Computed values

- scandium lead tantalum oxide ScPb2TaO6 (space group P4/mmm), Pmmm initial structure: DFT-PBE calculated smallest direct gap 2.135 eV
- Zr3Si3N8 (space group C2): mBJ electron effective mass 0.83 electron masses
- cubic perovskite potassium lead tribromide: GLLB-SC hole mass (harmonic mean over directions) 0.191 m_e
- GaVSe4 (space group Cmmm): DFT-PBEsol density 5.616 g/cm³, mean distance to the nearest neighbour 2.451 Å, lattice constant a 8.271 Å, lattice constant b 8.690 Å, lattice constant c 3.592 Å, mean distance from the Se site to its 3 nearest neighbours 2.492 Å
- lithium bismuth vanadium oxide LiBiVO4 (space group Imma): PBE+U magnetic moment 0.00 μB per atom
- CaZrO3 (calcium zirconate) (space group Pnma): DFT-PBE calculated smallest direct gap 4.175 eV
- TaNb3Si3Ge (space group Pm): SCAN calculated band gap 0.00 eV
- Al2B2N3P (space group R3m): PBE+D3(BJ) lattice constant a 2.727 Å, lattice constant c 35.93 Å, density 3.200 g/cm³, mean distance to the nearest neighbour 1.721 Å
- HfTaSSe3, 2D sheet, +0.8% equibiaxial in-plane strain: DFT-PBEsol density of states within about 0.2 eV of the Fermi level 0.337 states/eV per atom, energy relative to the unstrained cell 1.444 meV/atom, mean in-plane stress, positive in tension 0.774 N/m
- silver copper bromide AgCuBr2 (space group P3m1): DFT (LDA) (remark: without LO-TO splitting) highest zone-center phonon 189 cm⁻¹
- scandium indium aluminum nitride ScInAlN3 (space group Cm), ε_biax = -3.6% in the (001) plane: DFT-PBEsol energy relative to the unstrained cell 29.38 meV/atom, mean in-plane stress, positive in tension -10.24 GPa
- MgCdPb2O4 (space group I4mm): r²SCAN+rVV10 lattice constant a 5.760 Å, lattice constant c 25.35 Å, density 7.288 g/cm³, mean distance to the nearest neighbour 2.174 Å
- SrSnCrNbO6 (space group F-43m): DFT-r2SCAN (remark: not the ground state) largest spin moment on one atom 2.761 μB
- cadmium zinc telluride CdZnTe2 (space group I-42d): MACE-MPA-0 (machine-learned potential) elastic constant C44 23.43 GPa, Poisson's ratio (Hill average) 0.324, longitudinal speed of sound in a polycrystal 3.345 km/s, transverse speed of sound in a polycrystal 1.708 km/s, elastic Debye temperature 177.5 K
- wurtzite indium phosphide (space group P63mc), ε_biax = -3% in the (11-20) plane: PBE+D3 hole mass (harmonic mean over directions) 0.182 m_e; vs experimental value: InP (P63mc): hole mass = 0.25 m_e (nanostructure, in the basal plane, magneto-photoluminescence up to 29 T)
- BaSr2Ge3O9 (space group P4/mmm): DFT-PBEsol volume 11.3 Å³ per atom
- La5N4As (space group C2/m): PBE+D3 calculated band gap 0.00 eV
- zinc-blende CdS (space group F-43m), -1.5% biaxial strain in the (110) plane: DFT-PBE volume 25.5 Å³ per atom; vs experimental value: unstrained CdS (F-43m): volume = 24.81 Å³/atom (diffraction)
- tungsten molybdenum nitride WMoN2 (space group P-3m1), ε_biax = +2.4% in the (10-10) plane: DFT-PBE lattice constant c 5.890 Å, density 12.18 g/cm³, mean distance to the nearest neighbour 2.207 Å, shortest distance from Mo to its first shell of neighbours 2.214 Å, longest distance from Mo to its first shell of neighbours 2.229 Å, strain normal to the (10-10) plane -1.564 %
- Sn3Sb2Te6 (space group C2/m): DFT-PBEsol formation energy -0.16 eV per atom
- GaScAlN3 (space group I4mm): PET-OMat-S (machine-learned potential) bulk modulus 210 GPa
- alpha-germanium selenide: rev-vdW-DF2 energy relative to the rocksalt structure -2.64 meV/atom
- 2H-niobium disulfide, with the lattice vectors of NbSe2: PBE+D3(BJ) density of states within about 0.2 eV of the Fermi level 0.973 states/eV per atom, Drude plasma energy (mean over directions) 2.821 eV, Drude plasma energy (in the basal plane) 3.298 eV, Drude plasma energy (along c) 1.457 eV, resistivity times mean free path, ρλ (mean over directions) 15.63 10⁻¹⁶ Ω m², resistivity times mean free path, ρλ (in the basal plane) 11.64 10⁻¹⁶ Ω m²
- molybdenum tungsten oxide MoWO5 (space group Amm2): PET-OMAD-S (machine-learned potential) bulk modulus 228 GPa
- magnesium nickel oxide MgNiO2 (space group R-3m): DFT-PBEsol lattice constant a 2.980 Å, lattice constant c 14.19 Å, density 5.248 g/cm³, mean distance to the nearest neighbour 2.088 Å
- BaSr2Ti3O9 (space group P-3m1): DFT-PBEsol volume 12.1 Å³ per atom
- La (lanthanum) (space group Im-3m), at 4 GPa: SCAN density of states within about 0.2 eV of the Fermi level 2.555 states/eV per atom, mean Fermi velocity 3.330 10⁵ m/s
- Ga2Al3Sb4As (space group Imm2): MACE-MPA-0 (machine-learned potential) elastic Debye temperature 260.7 K
- Ba3Ru2FeO9 (space group P63/mmc): DFT-r2SCAN magnetic moment 0.66 μB per atom
- SnSiGe2 (space group R3m), +3% biaxial strain in the (0001) plane: SevenNet-l3i5 (machine-learned potential) energy relative to the unstrained cell 14.60 meV/atom, mean in-plane stress, positive in tension 2.955 GPa
- AuAlTeSe (space group P4/nmm): MACE-MPA-0 (machine-learned potential) (remark: without LO-TO splitting) highest zone-center phonon 270 cm⁻¹
- indium aluminum oxide InAlO3 (space group Cm): DFT (LDA) volume 10.8 Å³ per atom